First-principles data

At the vdW-DF3-opt2 level, Tl (space group P6_3/mmc, No. 194) shows an average volume per atom of 29.8 Å^3/atom. Measurements on it find a volume of 28.57 Å³/atom (297 K, diffraction).
According to r2SCAN, Li2B4O7 (space group I4_1cd, No. 110) has a theoretical E_gap of 6.57 eV. Experimentally, it has an optical gap of 7.3 eV (absorption edge).
At the B3LYP level, Ba2YInSe5 (space group Cmc2_1, No. 36) shows a theoretical E_gap of 2.39 eV. When Ba2YInSe5 (Cmc21) is measured, the band gap is 2.31 eV (powder, diffuse reflectance).
According to PBE+D3, ferroelectric LiNbO3 (space group R3c, No. 161) has an elastic modulus C33 of 229 GPa, an elastic modulus C44 of 56.3 GPa and an elastic modulus C66 of 67.7 GPa. As measured, it has a C33 of 245 GPa (single crystal, constant field), a C44 of 59.65 GPa (single crystal, 299 K) and a C66 of 72.8 GPa (single crystal).